## Sb2S3 (Pnma)
PET-OMAD-S+D3(BJ) (machine-learned potential) results
heat of formation: -0.4 eV/atom
expt.: formation enthalpy = -151.7 kJ/mol (298 K, EMF of concentration cells)

## Cu, neutral Cu vacancy, 27-atom cell
LDA results
average DOS within approximately ±0.4 eV of the Fermi level: 0.298 states/eV per atom

## CsI3 (Pnma), (001) slab, 15.1 Å film
PBE results
remark: doubtful: it includes the strain energy of another functional's geometry
surface energy per unit area: 0.1 J m⁻²

## tetragonal Si2W (I4/mmm), Cr-for-W substitution, under -1.2% of biaxial strain in the (001) plane, 1 in 9
PBEsol results
substitutional energy: 0.1 eV

## NbWS4 (Pmma)
LDA results
average DOS within approximately ±0.4 eV of the Fermi level: 0.491 states/eV per atom

## S3TaTeW (P3m1), neutral vacant W site, 24-atom cell
rev-vdW-DF2 results
remark: doubtful
average DOS within approximately ±0.4 eV of the Fermi level: 0.558 states/eV per atom

## MoTaW (Fmm2), (100) slab, 4.8 Å film
PBE results
electron work function: 4.0 eV

## Al2AsInP2 (P3m1)
HSE06 results
computed maximum gap around the Fermi energy: 1.429 eV
computed E_LUMO − E_HOMO: 1.429 eV

## CGeSi3 (P1)
r2SCAN results
average DOS within approximately ±0.4 eV of the Fermi level: 0.045 states/eV per atom

## Bi2Sb4Se6Te3 (C2/m)
r2SCAN+D3(BJ) results
heat of formation: -0.2 eV/atom

## Mg3Sb2 (P-3m1), In-for-Mg substitution (6-fold site), under -1.5% of biaxial strain in the (0001) plane, 1 in 27
PBEsol results
computed E_LUMO − E_HOMO: 0.000 eV

## L11 PdPt, Cu-for-Pt substitution, 1 in 16
PET-OMAD-S (machine-learned potential) results
substitutional energy: 0.0 eV

## CuAg3Br4 (P-43m)
PBE results
bulk modulus B_0: 31 GPa

## CoNiSi (Pnma), (010) slab, 5.5 Å film
PBE results
remark: doubtful: it includes the strain energy of another functional's geometry
surface energy per unit area: 2.3 J m⁻²

## zinc-blende GaN (F-43m), (110) surface, 6.4 Å film
LDA results
conduction band minimum below the vacuum level: 4.5 eV
expt.: GaN (P63mc): electron affinity = 4.1 eV

## Cd2Th, (11-20)-cut slab, about 8 Å thick, with La for the outermost Th
PBEsol results
avg. NN distance r_NN: 3.026 Å
vertical distance between the top and bottom atoms: 5.159 Å
nearest-neighbour distance from a substitution site to the rest of the slab: 3.312 Å

## rock salt NSc, (110) slab, 7.9 Å film
RPBE results
electron work function: 3.0 eV

## ordered Ga0.5Al0.5Sb (R3m), (11-20) slab, 8.7 Å film
PBE+D3 results
IP: 4.7 eV

## CoSSb (P2_13), (001) slab, 11.5 Å film
LDA results
IP: 4.8 eV

## karelianite (O3V2), (0001) slab, 4.7 Å film
optB88-vdW results
electron work function: 3.0 eV
expt.: O3V2 (R-3c): work function = 4.9 eV (average for clean surface)

## Ta4Nb2CN5 (Pm)
PBE results
a: 5.235 Å
unit-cell edge length b: 2.923 Å
lattice parameter c: 9.138 Å

## MoSiZr (Fmmm), neutral vacant Zr site, 24-atom cell, from the pure elements
PET-OMAD-S (machine-learned potential) results
energy of formation: 1.8 eV

## HfSSe, neutral vacant Hf site (next to 4 S and 2 Se) in a sheet, 36-atom cell
PBE results
remark: doubtful: the moment doesn't fit the electron count, so bands are partly filled on this k-mesh
computed maximum gap around the Fermi energy: 0.953 eV
computed E_LUMO − E_HOMO: 0.000 eV

## cubic K2O3Sn2, Ge-for-Sn substitution, 1 in 8
SevenNet-l3i5 (machine-learned potential) results
substitutional energy: -0.1 eV

## CHfN4Ti4 (R3m), Se-for-N substitution (site 2 of 4), 25% Se
PBE results
a: 3.162 Å
lattice parameter c: 40.39 Å
average distance from the dopant site to its 6 nearest neighbors: 2.673 Å
change in average atomic volume: 14.52 %

## ordered Sc0.6Al0.4N (C2/m), Y-for-Sc substitution (site 2 of 2), 1 in 9
HSEsol results
computed maximum gap around the Fermi energy: 1.602 eV
computed E_LUMO − E_HOMO: 1.602 eV

## BiFeLaO6Sc (R3), neutral interstitial F, 30-atom cell
r2SCAN+rVV10 results
remark: not the ground state
total spin magnetic moment of the cell: 14 μB
maximum local spin moment: 3.924 μB

## ordered SnPtSe3.5S0.5, isolated sheet
LDA results
remark: doubtful: the reference from which the result counts may be unsound
IP: 5.5 eV

## Ti2CN (P4/mmm), (110) surface, 8.5 Å film
PET-MAD-S 1.6 (machine-learned potential) results
surface energy per unit area: 1.6 J m⁻²

## ordered Ta0.375Nb0.625N (Pm)
PBEsol results
a: 5.112 Å
unit-cell edge length b: 5.529 Å
lattice parameter c: 5.911 Å
β (conventional cell): 90.01 deg

## PdPb2 (I4/mcm)
PBEsol results
average DOS within approximately ±0.4 eV of the Fermi level: 0.458 states/eV per atom

## PbF4 (I4/mmm), sheet, 1 layer
PBE+D3 results
IP: 10.5 eV